{"formula": "trigonal MgNb₂O₉Ra₃", "sg": "P3̄m1", "xc": "hybrid DFT (HSE06)", "calculated direct band gap [eV]": 4.43, "calculated energy gap including spin-orbit interaction [eV]": 4.24, "calculated smallest same-k valence-to-conduction gap with SOC [eV]": 4.24}
{"formula": "orthorhombic O₄Se₃Sm₄", "sg": "Amm2", "experiment": "optical gap = 1.9 eV (roughly, at an unstated temperature, by diffuse reflectance)", "xc": "hybrid DFT (HSE06)", "remark": "4f levels left out", "calculated direct band gap [eV]": 2.16}
{"formula": "CuAu-type CuInS₂", "experiment": "CuInS2 (chalcopyrite, I-42d): band gap = 1.5 eV (298 K)", "xc": "hybrid DFT (HSE06)", "calculated direct band gap [eV]": 1.12, "calculated energy gap including spin-orbit interaction [eV]": 1.09}
{"formula": "triclinic C₁₅H₁₃AgN₈O₃", "sg": "P1̄", "xc": "hybrid DFT (HSE06)", "calculated direct band gap [eV]": 4.00, "calculated energy gap including spin-orbit interaction [eV]": 3.93}
{"formula": "monoclinic C₁₈H₁₈OSi", "sg": "P2₁", "xc": "hybrid DFT (HSE06)", "calculated direct band gap [eV]": 4.00, "calculated energy gap including spin-orbit interaction [eV]": 3.97}
{"formula": "monoclinic C₁₉H₁₈O", "sg": "C2", "xc": "hybrid DFT (HSE06)", "calculated direct band gap [eV]": 3.49, "calculated energy gap including spin-orbit interaction [eV]": 3.49}
{"formula": "Zn4CoO5", "sg": "P3m1", "experiment": "Zn0.8Co0.2O (alloy, wurtzite, P63mc): band gap = 3.17 eV (nanostructure, UV-Vis absorption)", "xc": "hybrid DFT (HSE06)", "calculated direct band gap [eV]": 1.98}
{"formula": "monoclinic C₈H₁₂N₁₂", "sg": "P2₁/c", "xc": "r2SCAN+rVV10", "calculated direct band gap [eV]": 2.16}
{"formula": "monoclinic AgMnO₂", "sg": "C2/m", "xc": "hybrid DFT (HSE06)", "calculated direct band gap [eV]": 2.67}
{"formula": "Ca3V2O8", "sg": "C2/m", "experiment": "Ca3V2O8 (R3c): optical gap = 3.5 eV (fundamental absorption boundary, optical absorption); Ca3V2O8 (R3c): optical gap = 3.55 eV (powder, UV-vis diffuse reflectance onset)", "xc": "hybrid DFT (HSE06)", "calculated direct band gap [eV]": 5.25, "calculated energy gap including spin-orbit interaction [eV]": 5.09}
{"formula": "wolframite-type MgMoO4", "sg": "P2/c", "experiment": "MgMoO4 (C2/m): band gap = 4.97 eV (single crystal, optical absorption edge), optical gap = 4.97 eV (the energy at which the edge's Urbach tails converge, from 100 to 500 K, by optical absorption, on a single crystal)", "xc": "hybrid DFT (HSE06)", "calculated direct band gap [eV]": 3.95, "calculated energy gap including spin-orbit interaction [eV]": 3.95}
{"formula": "rhombohedral Cl₆CsNaPb₂", "sg": "R3", "xc": "r2SCAN+rVV10", "calculated direct band gap [eV]": 3.43, "calculated energy gap including spin-orbit interaction [eV]": 2.28}
{"formula": "Ag2Cd3P10", "sg": "R3m", "xc": "DFT (r2SCAN)", "calculated direct band gap [eV]": 1.36}
{"formula": "monoclinic C₆H₅Cl₂N", "sg": "P2₁/c", "xc": "r2SCAN+rVV10", "calculated direct band gap [eV]": 3.74}
{"formula": "orthorhombic S₂SrZn", "sg": "Pnma", "xc": "hybrid DFT (HSE06)", "calculated direct band gap [eV]": 3.73, "calculated energy gap including spin-orbit interaction [eV]": 3.72}
{"formula": "tetragonal CaCu₂S₄Si", "sg": "I4̄2m", "xc": "hybrid DFT (HSE06)", "calculated direct band gap [eV]": 3.23, "calculated energy gap including spin-orbit interaction [eV]": 3.04}
{"formula": "hexagonal Cs₃F₉Ga₂", "sg": "P6₃/mmc", "xc": "DFT (r2SCAN)", "calculated direct band gap [eV]": 7.07}
{"formula": "orthorhombic Cl₉Nb₂Rb₅S₄", "sg": "Immm", "xc": "hybrid DFT (HSE06)", "calculated direct band gap [eV]": 2.62, "calculated energy gap including spin-orbit interaction [eV]": 2.61}
{"formula": "monoclinic AgCoSe₂", "sg": "P2₁/m", "xc": "hybrid DFT (HSE06)", "calculated direct band gap [eV]": 1.25, "calculated energy gap including spin-orbit interaction [eV]": 0.36, "calculated smallest same-k valence-to-conduction gap with SOC [eV]": 1.22}
{"formula": "trigonal B₂H₈NaRb", "sg": "P3m1", "xc": "hybrid DFT (HSE06)", "calculated direct band gap [eV]": 7.47, "calculated energy gap including spin-orbit interaction [eV]": 7.46}
{"formula": "trigonal O₂SSmY", "sg": "P3m1", "xc": "hybrid DFT (HSE06)", "remark": "4f levels left out", "calculated direct band gap [eV]": 4.42}
{"formula": "orthorhombic FGaKO₄P", "sg": "Pna2₁", "xc": "DFT (r2SCAN)", "calculated direct band gap [eV]": 5.26}
{"formula": "monoclinic Ba₂F₇La", "sg": "Cm", "xc": "hybrid DFT (HSE06)", "calculated direct band gap [eV]": 8.26, "calculated energy gap including spin-orbit interaction [eV]": 8.17}
{"formula": "tetragonal Cl₅OTl₂W", "sg": "I4mm", "xc": "hybrid DFT (HSE06)", "calculated direct band gap [eV]": 2.63}